{"compound": "(100) Cd2SSe surface", "space_group": "Pmmn", "system": "d_slab = 7.8 Å", "method": "r2SCAN", "mean distance to the nearest neighbour [Å]": 2.574, "distance between the film's outermost nuclei [Å]": 6.273, "shortest distance between two atoms [Å]": 2.536}
{"compound": "V4O2HF7", "space_group": "P1", "method": "vdW-DF2", "largest spin moment on one atom [μB]": 1.954}
{"compound": "thortveitite-type Sc2Ge2O7", "system": "yttrium atom occupying a scandium lattice site (YSc), 1 of 6 replaced", "method": "HSE06", "lattice constant a [Å]": 6.625, "lattice constant b [Å]": 8.727, "lattice constant c [Å]": 4.899, "mean distance from the doped site to its 6 nearest neighbours [Å]": 2.315, "change in volume per atom [%]": 1.062}
{"compound": "chalcopyrite GaCuSe2", "system": "hafnium atom occupying a copper lattice site (HfCu), 1 of 8 replaced", "method": "vdW-DF2", "remark": "doubtful: it includes the strain energy of another functional's geometry", "substitution energy [eV]": 0.50}
{"compound": "HfPtAl", "space_group": "P-62c", "system": "Sc substituting for Hf, 1 in 12", "method": "PBEsol", "density of states within about 0.4 eV of the Fermi level [states/eV per atom]": 0.421}
{"compound": "chalcopyrite CuBS2", "system": "rhodium atom occupying a copper lattice site (RhCu), 1 of 8 replaced", "method": "r2SCAN", "calculated widest gap near the Fermi level [eV]": 0.892, "calculated gap between filled and empty levels [eV]": 0.276, "measured": "undoped CuBS2 (I-42d): band gap = 3.61 eV (powder, UV-Vis diffuse reflectance)"}
{"compound": "Mo3Ta3C4N2", "space_group": "P2", "method": "r²SCAN+SOC", "formation energy [eV/atom]": -0.57}
{"compound": "ZnCuNiY", "space_group": "R3m", "method": "PBEsol", "volume [Å³/atom]": 16.4}
{"compound": "Al2Nb4CN", "space_group": "P-3m1", "method": "PET-OMat-S (machine-learned potential)", "formation energy [eV/atom]": -0.61}
{"compound": "TiSi2C3", "space_group": "P3m1", "system": "(11-20) surface, 6.3 Å film", "method": "vdW-DF3-opt1", "ionization potential [eV]": 4.77}
{"compound": "GaCu2Ni3", "space_group": "P-3m1", "method": "v2-sregTM", "density of states within about 0.2 eV of the Fermi level [states/eV per atom]": 0.486}
{"compound": "famatinite (Cu3SbS4)", "system": "tantalum atom occupying an antimony lattice site (TaSb), 1 of 4 replaced", "method": "r2SCAN", "density of states within about 0.4 eV of the Fermi level [states/eV per atom]": 0.235}
{"compound": "AuKRbSb", "space_group": "P21/m", "system": "neutral antisite gold on the potassium sublattice (AuK), calculated in a cell of 32 atoms", "method": "r2SCAN", "mean outward shift of the defect site's first shell of neighbours [Å]": -0.085, "largest shift of a host atom [Å]": 0.970}
{"compound": "(001) rocksalt PbPo surface", "system": "d_slab = 16.4 Å", "method": "r2SCAN", "ionization potential [eV]": 4.62}
{"compound": "(010) SnGeSeTe surface", "space_group": "Cc", "system": "d_slab = 8.4 Å", "method": "HISS", "calculated smallest direct gap [eV]": 1.145}
{"compound": "TiTaC", "space_group": "P3m1", "method": "PET-OMat-S (machine-learned potential)", "remark": "doubtful: the cell is unstable against strain in DFT", "bulk modulus [GPa]": 182}